Calculated properties

ordered In0.5Ga0.5Te [I222]
functional: PET-MAD-S 1.6 (machine-learned potential)
volume: 31.0 Å³ per atom

ZrGeSi4N8 [C2/m]
functional: PBEsol
volume: 9.5 Å³ per atom

Y2Al3In3N8 [Cmm2]
functional: r2SCAN
volume: 14.0 Å³ per atom

LaYI6 [R3]
functional: PBE+D3(BJ)
volume: 43.6 Å³ per atom

Na8Mg3InPb4 [P-6m2]
functional: PET-OMAD-S (machine-learned potential)
volume: 28.8 Å³ per atom

InAl5As6 [Pmm2]
functional: GFN1-xTB (tight binding)
volume: 22.3 Å³ per atom

In2GaSb3 [P3m1]
functional: AM05
volume: 33.4 Å³ per atom

ZrSnO4 [I41/a]
functional: PBE
volume: 11.8 Å³ per atom

AgNO2 [Imm2]
functional: r²SCAN+D3(BJ)
volume: 12.9 Å³ per atom
expt.: volume 14.10 Å³/atom (diffraction)

Sc2AlIn3N6 [P2/m]
functional: r2SCAN
volume: 11.6 Å³ per atom

L12 AuPd3 [Pm-3m]
functional: EAM (force field)
volume: 15.3 Å³ per atom

BNbO4 [I41/amd]
functional: WC
volume: 8.9 Å³ per atom
expt.: volume 8.81 Å³/atom (diffraction)

LaBiPb2 [P4/mmm]
functional: LDA
volume: 28.6 Å³ per atom

ordered AlSb0.2P0.2As0.6 [Cm]
functional: PET-MAD-S 1.6 (machine-learned potential)
volume: 23.6 Å³ per atom

MnP-type MoAs [Pnma]
functional: PBE
volume: 16.4 Å³ per atom

HfGeSi2O8 [P21]
functional: r2SCAN
volume: 17.7 Å³ per atom